DFT results

We ran PBE+U on Gd5Cu2Hg (space group I4/mcm) and found that its lattice constant a is 8.019 Å and its c-axis lattice parameter is 13.09 Å.
We ran r²SCAN on TiMo2SnS8 (space group C2/m) (-0.8% biaxial strain in the (001) plane) and found that its lattice constant a is 11.70 Å, its unit-cell edge length b is 6.592 Å, its c-axis lattice parameter is 7.407 Å, its density is 4.191 g/cm3, its average nearest-neighbor distance is 2.427 Å and its distance from sulfur to the closest atom in its first coordination shell is 2.402 Å.
We ran PBE+D3(BJ) on MoSSe (space group No. 187) (+1.6% biaxial strain in the (0001) plane) and found that its lattice constant a is 3.262 Å, its c-axis lattice parameter is 12.33 Å, its density is 6.052 g/cm3, its average nearest-neighbor distance is 2.475 Å, its distance from selenium to the closest atom in its first coordination shell is 2.524 Å and its longest Se–neighbour distance in the first coordination sphere is 2.524 Å.
We ran GGA-PBE on beta′-RuTa and found that its lattice constant a is 3.056 Å, its c-axis lattice parameter is 3.425 Å, its density is 14.64 g/cm3 and its average nearest-neighbor distance is 2.757 Å. When it is measured, a = 3.053, c = 3.389 Å (diffraction) and the density is 14.83 g/cm³ (L1_0).
When Mn5FeSn2 (space group Amm2) (+1.2% biaxial strain in the (010) plane) is calculated with GGA-PBE, the lattice constant a is 4.353 Å, the unit-cell edge length b is 5.406 Å, the c-axis lattice parameter is 9.529 Å, the density is 8.413 g/cm3, the average nearest-neighbor distance is 2.516 Å and the distance from iron to the closest atom in its first coordination shell is 2.442 Å.
When CdHgTe2 (space group R3m) (-0.5% uniaxial strain along [1-100]) is calculated with GGA-PBEsol, the lattice constant a is 4.590 Å, the c-axis lattice parameter is 45.05 Å, the density is 6.862 g/cm3, the average nearest-neighbor distance is 2.814 Å, the distance from mercury to the closest atom in its first coordination shell is 2.815 Å and the longest Hg–neighbour distance in the first coordination sphere is 2.824 Å.
We ran GGA-PBEsol on Hf4Co4Si7 (space group No. 139) (+2% uniaxial strain along [001]) and found that its lattice constant a is 12.69 Å, its c-axis lattice parameter is 5.088 Å, its density is 9.289 g/cm3, its average nearest-neighbor distance is 2.451 Å, its distance from hafnium to the closest atom in its first coordination shell is 2.671 Å and its longest Hf–neighbour distance in the first coordination sphere is 3.491 Å. When unstrained Hf4Co4Si7 (Co4Zr4Ge7 type, I4/mmm) is measured, a = 12.73, c = 5.02 Å.
When NiMn2Nb (space group No. 166) is calculated with GGA-PBE, the lattice constant a is 5.287 Å and the c-axis lattice parameter is 19.50 Å.
We ran PBE+D3(BJ) on 1T-TiSe2 (space group P-3m1) (at 1.5 GPa) and found that its lattice constant a is 3.454 Å, its c-axis lattice parameter is 5.766 Å, its density is 5.736 g/cm3, its average nearest-neighbor distance is 2.531 Å, its distance from titanium to the closest atom in its first coordination shell is 2.531 Å and its longest Ti–neighbour distance in the first coordination sphere is 2.531 Å. When TiSe2 (P-3m1) at ambient pressure is measured, a = 3.536, c = 6.021 Å (powder X-ray diffraction). When TiSe2 (hexagonal, P-3m1) at ambient pressure is measured, the density is 5.26 g/cm³.
When AlIn2Sc2N5 (space group No. 12) (+1.5% uniaxial strain along [010]) is calculated with r²SCAN, the lattice constant a is 10.58 Å, the unit-cell edge length b is 3.232 Å, the c-axis lattice parameter is 7.757 Å, the density is 6.034 g/cm3, the average nearest-neighbor distance is 2.174 Å and the distance from indium to the closest atom in its first coordination shell is 2.212 Å.
We ran GGA-PBE on TaNbO5 (space group I4mm) (at 6 GPa) and found that its lattice constant a is 5.249 Å, its c-axis lattice parameter is 9.352 Å, its density is 4.560 g/cm3, its average nearest-neighbor distance is 1.890 Å, its distance from oxygen to the closest atom in its first coordination shell is 1.864 Å and its longest O–neighbour distance in the first coordination sphere is 1.921 Å.
We ran GGA-PBE on NdPrNi12As7 (space group P-6) and found that its lattice constant a is 9.392 Å and its c-axis lattice parameter is 3.902 Å.